Calculated properties

Tl3VO4 (space group Imm2), -1.5% uniaxial strain along [100] by r2SCAN => longest distance from V to its first shell of neighbours 1.727 Å, mean transverse strain 0.557 %
trigonal V₂Ta₃CN₄ (space group P3m1, #156) by PBEsol => resistivity at 300 K 26.6 μΩ cm
fluorite-type NiSi₂, +3% uniaxial strain along [110], other dimensions held by PBEsol => density of states within about 0.2 eV of the Fermi level 0.308 states/eV per atom, mean Fermi velocity 6.570 10⁵ m/s, Drude plasma energy (mean over directions) 5.667 eV, resistivity times mean free path, ρλ (mean over directions) 12.37 10⁻¹⁶ Ω m², energy relative to the unstrained cell 8.324 meV/atom, uniaxial stress, positive in tension 6.754 GPa [expt.: unstrained NiSi2 (Fm-3m): plasma energy = 4.6 eV]
orthorhombic Sn₂Si₂CGe₃ (space group Amm2, #38), -3% uniaxial strain along [001] by r2SCAN => energy relative to the unstrained cell 5.514 meV/atom, uniaxial stress, positive in tension -2.604 GPa
Pb2CuS3 (space group Immm) by MS-B86bl => density of states within about 0.2 eV of the Fermi level 0.139 states/eV per atom
rhombohedral AlGaN₂ (space group R3̄m, #166), at 6 GPa by LDA => calculated band gap 2.38 eV
zinc-blende HgSe (space group F4̄3m, #216) by r2SCAN => lattice constant a 6.193 Å, density 7.818 g/cm³, mean distance to the nearest neighbour 2.682 Å, mean distance from Hg to its 4 nearest neighbours 2.682 Å [expt.: a = 6.084 Å (zincblende, 298 K), density = 8.25 g/cm³ (300 K)]
rhombohedral SnNa₂TeO₆ (space group R3̄, #148) by TASK => mean electron mass 0.48 electron masses
monoclinic MoNb (space group C2/m, #12) by r2SCAN => calculated band gap 0.00 eV
orthorhombic AgAuCa (space group Imm2, #44) by PBEsol => energy of formation -0.50 eV per atom
Ru2Cu2Zn3Cd (space group Fmmm), +1% biaxial strain in the (001) plane by PBEsol => volume 13.7 Å³ per atom
NaAlSe2 (space group R-3m) by HSE06+BSE => binding energy of the lowest direct exciton 0.280 eV, refractive index at 589 nm with excitons 2.771
tetragonal Ni₂LuB₂C (space group I4/mmm, #139), +1% uniaxial strain along [001] by LDA => volume 10.0 Å³ per atom
Sr2FeCuO6 (space group R-3), on the lattice of Sr2FeAuO6 by r2SCAN (remark: doubtful) => lowest optical phonon at the zone centre (negative if imaginary) 34.00 cm⁻¹
tetragonal ZnMg₄Se₅ (space group I4̄m2, #119) by WC (remark: without LO-TO splitting) => top optical phonon 343 cm⁻¹
K2NiF4-type SnBa₂O₄, +4.5% uniaxial strain along [100] by r2SCAN => volume 16.9 Å³ per atom [expt.: unstrained SnBa2O4 (I4/mmm): volume = 16.17 Å³/atom (diffraction)]
trigonal PtZr₃Se₈ (space group P3̄m1, #164), at 6 GPa by HSE06+D3(BJ) => calculated band gap 0.00 eV
tetragonal InCuSr₂O₃S (space group P4/nmm, #129) by r2SCAN => calculated smallest direct gap 1.193 eV [expt.: band gap = 2.29 eV (powder, diffuse reflectance)]
Cd4SbAsI2 (space group I-4) by PET-OMat-S (machine-learned potential) => volume 37.8 Å³ per atom
Zr2Ta2SiGe (space group Imma), -1% biaxial strain in the (001) plane by r2SCAN+SOC => density of states within about 0.4 eV of the Fermi level 0.373 states/eV per atom, energy relative to the unstrained cell 4.304 meV/atom, mean in-plane stress, positive in tension -3.840 GPa
orthorhombic MgCaSrPAs (space group Cmc2₁, #36), at 0.5 GPa by PBEsol (remark: without LO-TO splitting) => top optical phonon 343 cm⁻¹
monoclinic Au₂RbCs₃P₂ (space group Pm, #6), -3% biaxial strain in the (001) plane by HSE06 => calculated band gap 1.22 eV
trigonal Sn₂VS₂Se₄ (space group P3m1, #156), on the lattice of TaSn2S2Se4 by PBEsol => density of states within about 0.2 eV of the Fermi level 0.480 states/eV per atom, spin polarisation near the Fermi level 72.41 %, largest spin moment on one atom 1.786 μB
tetragonal AlYO₂S (space group P4mm, #99) by SevenNet-l3i5+D3(BJ) (machine-learned potential) => lowest optical phonon at the zone centre (negative if imaginary) 211.7 cm⁻¹